Within MACE-MPA-0 (machine-learned potential), Mo2Ni3Au3 (#59) is found to have an average volume per atom of 15 Å3/atom.
Co2ZnSn4 (#166) was studied in r2SCAN, where its average volume per atom equals 19 Å3/atom.
As measured, CaSiO3 (P-1) has a volume of 13.36 Å³/atom (diffraction). Within AM05, cubic CaSiO3 perovskite (Pm-3m) is found to have an average volume per atom of 9 Å3/atom.
Within HSE06, Mg5Mn2Se3Te4 (#160) is found to have an average volume per atom of 30 Å3/atom.
Within PET-OMAD-S (machine-learned potential), Mg3In2Ge3 (#71) is found to have an average volume per atom of 21 Å3/atom.
Within SCAN+rVV10, TaNb3S5Te3 (#156) is found to have an average volume per atom of 22 Å3/atom.
SbGa3N4 (Cm) was studied in PET-OMat-S (machine-learned potential), where its average volume per atom equals 16 Å3/atom.
Zn2InBi2 (I4/mmm) was studied in LDA, where its average volume per atom equals 25 Å3/atom.
Within HSE06, CsTlVF2Br4 (#119) is found to have an average volume per atom of 32 Å3/atom.
Ag2Sn3PbAs6 (#1) was studied in HSE06, where its average volume per atom equals 28 Å3/atom.
Within PBEsol, BaSn2O3 (C2/c) is found to have an average volume per atom of 20 Å3/atom.
PbCdZn2Se4 (#156) was studied in vdW-DF-cx, where its average volume per atom equals 28 Å3/atom.
When InSb (F-43m) is measured, the volume is 33.85 Å³/atom (diffraction). Within TM, indium monoantimonide (#63) (remark: doubtful: it relaxed to a cell whose proportions differ from the given one's by over 8%) is found to have an average volume per atom of 26 Å3/atom.
Within LDA, Nb2MnFeIr2Al2 (P-4m2) is found to have an average volume per atom of 14 Å3/atom.
Experiment gives unstrained C6H11AuCl2S3 (P212121) a volume of 12.47 Å³/atom (173 K, diffraction). Within PET-OMat-S+D3(BJ) (machine-learned potential), C6H11AuCl2S3 (P212121) (-1% uniaxial strain along [001]) is found to have an average volume per atom of 12 Å3/atom.
Ti3Se4Te2 (#156) (external pressure of 3 GPa) was studied in rev-vdW-DF2, where its average volume per atom equals 22 Å3/atom.
Within PBEsol, Li3BiO4 (I-42m) is found to have an average volume per atom of 12 Å3/atom.
Au2ZnGa3 (#224) was studied in PBEsol, where its average volume per atom equals 18 Å3/atom.
Y2Ti2Rh3 (R-3m) was studied in r2SCAN, where its average volume per atom equals 20 Å3/atom.
CaAl2Sb (#123) was studied in optPBE-vdW, where its average volume per atom equals 23 Å3/atom.
Within PBEsol, PtNiSi2 (#6) (under biaxial strain of +1.6% in the (001) plane) is found to have an average volume per atom of 14 Å3/atom.
Experiment gives unstrained SrTa2O6 (Pnma) a volume of 13.12 Å³/atom (diffraction). SrTa2O6 (P-31m) (+1.2% biaxial strain in the (10-10) plane) was studied in r2SCAN, where its average volume per atom equals 15 Å3/atom.
dipotassium pentaselenide (#12) (external pressure of 2 GPa) was studied in MACE-MPA-0 (machine-learned potential), where its average volume per atom equals 28 Å3/atom.
Rh5Al3 (#65) (under biaxial strain of -1% in the (010) plane) was studied in HSE06, where its average volume per atom equals 13 Å3/atom.
ZrTaV4 (#119) was studied in r2SCAN, where its average volume per atom equals 16 Å3/atom.
Within PBEsol, ZrVCu2Ga4 (#99) (uniaxial strain ∥ [100]: -3%) is found to have an average volume per atom of 15 Å3/atom.
Within PBEsol, Sr3Zn (P4/mmm) (+2% biaxial strain in the (001) plane) is found to have an average volume per atom of 40 Å3/atom.
Pt2Cu3Al2 (#160) was studied in r2SCAN, where its average volume per atom equals 14 Å3/atom.
Within PET-OMat-S (machine-learned potential), BaNi2Zn3 (#63) is found to have an average volume per atom of 18 Å3/atom.
Ag4Pt (R-3m) was studied in BEEF-vdW, where its average volume per atom equals 18 Å3/atom.
Au2CuIn (#139) was studied in rSCAN, where its average volume per atom equals 17 Å3/atom.
Within PBEsol, ZnAlInS2Te2 (C2) is found to have an average volume per atom of 27 Å3/atom.